| Formula | Symmetry | System | Functional | Remark | Largest single-site spin moment (m_max) [μB] | measured |
|---|---|---|---|---|---|---|
| Cs2FeF4 | I4/mmm | - | MS1 | - | 3.718 | - |
| CrIn2SbO8 | Cmmm | - | GGA-PBEsol | - | 0.947 | - |
| CsRb2Ag3As2 | R-3m | V(As)[0], calculated in a cell of 32 atoms | r2SCAN0 | - | 0.045 | - |
| PrMn2Ge2 | I4/mmm | - | GGA-PBEsol | - | 1.815 | ordered moment 3.23 μB (for Mn, 10 K, neutron diffraction) |
| α-Sr2VO4 | I4/mmm | - | HSE | - | 0.960 | - |
| YFeF6(001) surface | Fm-3m | film 12.3 angstroms in thickness | GGA-PBEsol | - | 4.062 | - |
| La2FeSnO6(11-20) surface | R-3 | film 5.8 angstroms in thickness | r2SCAN+rVV10 | not the ground state | 3.739 | - |
| ScNiAlO4 | Imma | - | r²SCAN | not the ground state | 1.666 | - |
| copper divanadate | Fdd2 | - | WC | not the ground state | 0.568 | ordered moment 0.84 μB (for Cu, 5 K, neutron powder diffraction) |
| AlGeTe3 | - | neutral Ge vacancy in a sheet, 40-atom cell | LDA | - | 0.000 | - |
| Rb2LiCrI6(10-10) surface | P-3m1 | film 6.8 angstroms in thickness | HSE | - | 3.290 | - |
| Ag2HfCl6 | - | Pb(Ag) in a sheet, 1/8 substitution | HSE | - | 0.160 | - |
| Sr6Ru3O14 | P3 | - | GGA-PBEsol | not the ground state | 1.573 | - |
| zinc metasilicate ilmenite | - | Ru(Si), 1/8 substitution | r²SCAN | doubtful | 1.267 | - |
| FeN4 | P-1 | (110) surface, 5.3 Å film | HSEsol | - | 3.126 | - |
| hexagonal perovskite cesium trichlorovanadate(II) | - | (11-20) face, film 14.4 angstroms in thickness | GGA-PBEsol | not the ground state | 1.887 | - |
| NiBi2F8 | - | atomically thin sheet | SCAN+rVV10 | - | 1.778 | - |
| K4RhO5 | I4 | - | AM05 | - | 1.311 | - |
| Ta2VO6(11-20) surface | P-31m | film 10.3 angstroms in thickness | PBEsol+U | - | 2.630 | - |
| ilmenite-type zinc metagermanate | - | Cr(Zn), 1/8 substitution | r²SCAN | - | 3.237 | - |
| CaTiF5 | C2/c | - | LDA+U | - | 0.922 | - |
| inverse trirutile Cr2TeO6(001) surface | - | film 4.6 angstroms in thickness | GGA-PBEsol | - | 1.637 | - |
| BaCe2ZnS5 | I4/mcm | - | GGA-PBEsol | - | 0.892 | - |
| SrMnZrN3 | - | (110)-oriented slab, thickness: approx. 9 Å, indexing: ordered cell, substitution: Ca for outermost Sr | GGA-PBEsol | - | 1.397 | - |
| Sc15SnO24 | C2 | - | MGGAC | - | 0.409 | - |
| tolbachite (copper dichloride) | C2/m | - | r2SCAN+D3(BJ) | - | 0.550 | ordered moment 0.5 μB (monoclinic layered, for Cu, 2 K, neutron powder diffraction) |
| VAlF5 | Immm | - | r²SCAN | - | 2.406 | - |
| CeTeCl | P4/nmm | - | HSE | - | 0.987 | - |
| La4MnOS6 | P6_3mc | - | optPBE-vdW | not the ground state | 4.180 | - |
| CsTlIn2I4 | P2/m | V(In)[0] (site 1 of 2), calculated in a cell of 32 atoms | GGA-PBEsol | - | 0.076 | - |
| Sr2CuCrO3S(100) surface | P4/nmm | film 9.7 angstroms in thickness | sX-LDA | - | 3.117 | - |
| K2FeGeTe4 | I-42m | - | r2SCAN+rVV10 | - | 3.502 | - |